DFT results

formula & symmetry & case & experimental value & theory & atomic volume [Å³ per atom] \\
\hline
Ga₂CdSiN₄ & I4̄ & - & - & HSEsol & 11.3 \\
C4N4S4 & P-1 & - & - & r2SCAN+D4 & 14.3 \\
ThRe3C2 & P6/mmm & - & - & r²SCAN & 13.5 \\
ZnMn2(BO3)2 & P21212 & - & - & r²SCAN & 10.0 \\
Be₂Mg₃Si₅N₁₀ & P1 & - & - & r²SCAN & 9.7 \\
YBO₃ & Cm & spin polarisation off & YBO3 (Cmcm): volume 10.89 Å³/atom (diffraction) & r²SCAN & 10.8 \\
PtMg₂O₄ & Cmmm & - & - & r²SCAN & 11.1 \\
Ag₂PSe₃ & P1̄ & - & Ag2PSe3 (P212121): volume 22.54 Å³/atom (diffraction) & r2SCAN+D4 & 23.3 \\
ZrYbF₆ & Fm3̄m & - & - & PBE0 & 20.5 \\
PdGdP & Pnma & - & - & r²SCAN & 18.4 \\
Sc2CuAl3 & R-3m & - & - & r²SCAN & 17.0 \\
GeTc2O6 & P42/mnm & - & - & r²SCAN & 10.5 \\